Within HSEsol+SOC, VMo4 (space group R-3m) is found to have a calculated energy gap of 0.00 eV.

Ge5SiC2 (space group R3m) was studied in PBEsol, where its calculated energy gap equals 0.00 eV.

Within BLYP, orthorhombic yttrium indium oxide (P = 1.5 GPa) is found to have a calculated energy gap of 2.99 eV. In the lab, YInO3 (P63cm) at ambient pressure shows a band gap of 3.8 eV (powder, diffuse reflectance edge).

Within PBEsol, Mg4AsPN6 (space group Cm) is found to have a calculated energy gap of 3.00 eV.

ScYN2 (space group P4mm) was studied in r2SCAN, where its calculated energy gap equals 0.44 eV.

Au1 Ga2 (space group C2/c) (keeping the AuSn2 lattice) was studied in HSE03, where its calculated energy gap equals 0.00 eV. In the lab, unstrained Au1 Ga2 (CaF2 type, Fm-3m) shows a band gap of 0 eV (a metal, no gap).

Within DD-r2SCANH, Ag1 K5 O2 Te1 (space group P4/mmm) is found to have a calculated energy gap of 3.75 eV.

GaBNP (space group Pmc21) was studied in r2SCAN, where its calculated energy gap equals 0.77 eV.

Within DD-RSH-CAM, ordered Ga0.25Al0.75N (space group Amm2) is found to have a calculated energy gap of 5.25 eV. Measurements on Ga0.25Al0.75N (alloy, wurtzite, P63mc) find a band gap of 5.25 eV (film, 300 K, deep-UV photoluminescence).

Within GW (G0W0 from r2SCAN), MgZn2Se3 (space group P-4m2) is found to have a calculated energy gap of 3.05 eV.

Ag2 Ba1 O2 (space group I41/amd) was studied in DD-RSH-CAM, where its calculated energy gap equals 3.74 eV.

Within r2SCAN, C1 Hf1 Se1 Zr1 (space group P63mc) is found to have a calculated energy gap of 0.00 eV.

Bi1 In1 O4 (space group Cmmm) was studied in HSE06, where its calculated energy gap equals 0.97 eV.

Within HSE06, B20 PtAl (space group P213) (+1.6% biaxial strain in the (111) plane) is found to have a calculated energy gap of 0.00 eV. Experiment gives unstrained PtAl (cubic chiral B20 (FeSi type), P213) a band gap of 0 eV (metallic, no gap).

copper gallium diselenide (CuGaSe2) (space group P63/mmc) was studied in PBEsol, where its calculated energy gap equals 0.00 eV. In the lab, CuGaSe2 (I-42d) shows a band gap of 1.68 eV (bulk).

In2 La1 Y1 Zn2 (space group P-3m1) was studied in HSE06, where its calculated energy gap equals 0.00 eV.